Crystal & Space group & System & Functional & Remark & Result & measured \\
\hline
Nb2CoInS2 (niobium cobalt indium sulfide) & Pm & biaxially strained by +3% in the (001) plane & PBE & - & cell parameter a 5.415 angstrom; b-axis lattice constant 3.387 angstrom; unit-cell parameter c 6.138 angstrom; mass per unit volume 6.913 g/cm^3; average nearest-neighbor distance ⟨d_NN⟩ 2.376 angstrom; smallest first-neighbour distance of indium 2.572 angstrom & - \\
CuBiSeO & P4/nmm & - & LDA & - & volume 16.5 Å³/atom & - \\
In3NAs2 & Imm2 & +3% biaxial strain in (001), no Poisson relaxation & PBEsol & - & elastic strain energy 18.17 meV atom⁻¹; mean in-plane stress σ_∥ (positive = tensile) 4.116 GPa & - \\
Cu4In3AlO8 (copper indium aluminum oxide) & P2/m & - & r²SCAN & - & smallest first-neighbour distance of copper 1.838 angstrom; longest center-to-vertex distance in the Cu coordination polyhedron 1.848 angstrom & - \\
CuScSn2O6 & R3 & - & MACE-MPA-0 (machine-learned potential) & - & bulk modulus B_0 131 GPa & - \\
B2 PdCu & Pm-3m & - & PBEsol & - & formation energy per atom -0.11 eV/atom & formation enthalpy -25.3 kJ/mol, or -0.131 eV/atom \\
Au-Cd compound Au3Cd & Fm-3m & - & PBEsol & - & volume 17.6 Å³/atom & Au3Cd (P4/mmm): volume 17.46 Å³/atom (diffraction) \\
Ag2GaAlS4 (silver gallium aluminum sulfide) & I-4 & biaxially strained by +2.4% in the (001) plane & WC & - & elastic strain energy 4.598 meV atom⁻¹; mean in-plane stress σ_∥ (positive = tensile) 1.435 GPa & - \\
Ba2SrTi3O9 (barium strontium titanium oxide) & Cmmm & - & r²SCAN & - & volume 12.5 Å³/atom & - \\
rock-salt strontium monotelluride & Fm-3m & -1.2% [001] uniaxial strain & LDA & - & computed bandgap energy 1.35 eV & unstrained SrTe (Fm-3m): smallest direct gap 3.6 eV (optical spectroscopy) \\
PbMg4Se5 & Imm2 & - & HSE06@PBE & - & computed bandgap energy 2.05 eV & - \\
brookite titanium(IV) oxide & - & - & PBEsol & - & Debye temperature Θ_D from the average sound velocity 687.3 K & TiO2 (P42/mnm): Debye temperature 781 K (from elastic constants, from Voigt-Reuss-Hill speeds of measured elastic constants) \\
TaNbCo4 & R-3m & +4.5% biaxial strain in the (0001) plane & PBEsol & - & cell parameter a 4.904 angstrom; unit-cell parameter c 22.31 angstrom; mass per unit volume 10.93 g/cm^3; average nearest-neighbor distance ⟨d_NN⟩ 2.455 angstrom; smallest first-neighbour distance of niobium 2.703 angstrom; longest center-to-vertex distance in the Nb coordination polyhedron 2.960 angstrom & - \\
ScInAsI & P-6m2 & - & r2SCAN+rVV10 & - & computed bandgap energy 0.00 eV & - \\
β-quartz-type beryllium difluoride & - & - & PBE & without LO-TO splitting & ω_max(Γ) 847 cm^-1 & - \\
Hf3ZrO8 (hafnium zirconium oxide) & P-4m2 & +2% biaxial strain in (100), no Poisson relaxation & r²SCAN & - & conduction-band effective mass 1.14 m_0 & - \\